Calculated properties

When LuTaN2 (P63/mmc) is calculated with DFT-HSE06, the lowest optical phonon at the zone centre (negative if imaginary) is 88.76 cm⁻¹.
When Ti2CuPd5 (I4/mmm) (-1.2% biaxial strain in the (001) plane) is calculated with HSEsol, the density of states within about 0.2 eV of the Fermi level is 0.277 states/eV per atom, the spin polarisation near the Fermi level is 80.50 %, the largest spin moment on one atom is 0.619 μB, the energy relative to the unstrained cell is 3.041 meV/atom and the mean in-plane stress, positive in tension is -3.050 GPa.
When cubic OsSrK<sub>2</sub>O<sub>6</sub> (#225) is calculated with DFT-PBEsol (remark: without LO-TO splitting), the highest zone-center phonon is 846 cm-1.
When SrSnN2 (I-42d) is calculated with DFT-PBEsol (remark: doubtful), the static dielectric constant is 15.9.
We ran DFT (LDA) on orthorhombic Be<sub>3</sub>CdS<sub>3</sub>Se (#25) (+3% uniaxial deformation along [100]) and found that its lowest optical phonon at the zone centre (negative if imaginary) is 70.94 cm⁻¹.
We ran MACE-MPA-0 (machine-learned potential) on Si2CGe (Fmm2) (-0.8% uniaxial strain along [001]) and found that its energy relative to the unstrained cell is 0.231 meV/atom and its uniaxial stress, positive in tension is -0.576 GPa.
When tetragonal SnInMg<sub>6</sub> (#123) is calculated with HSE03, the calculated band gap is 0.00 eV.
We ran DFT (LDA) on orthorhombic Ni<sub>2</sub>LaSbC (#63) and found that its density of states within about 0.2 eV of the Fermi level is 0.698 states/eV per atom.
We ran r2SCAN+rVV10+SOC on ZrSn2S2Se4 (C2/m) (at 0.5 GPa) and found that its volume is 24.8 Å³/atom.
We ran r2SCAN+SOC on orthorhombic Cu<sub>5</sub>Pd<sub>3</sub> (#65) (+2.4% uniaxial deformation along [001]) and found that its density of states within about 0.2 eV of the Fermi level is 0.354 states/eV per atom.
We ran DFT (LDA) on Rh2Ru (Immm) (on the lattice of Rh2Ni) and found that its density of states within about 0.2 eV of the Fermi level is 0.884 states/eV per atom and its mean Fermi velocity is 5.174 10⁵ m/s.
In experiments on YP (Fm-3m), the volume is 22.57 Å³/atom (diffraction). We ran r2SCAN+rVV10 on NaCl-type YP and found that its volume is 22.7 Å³/atom.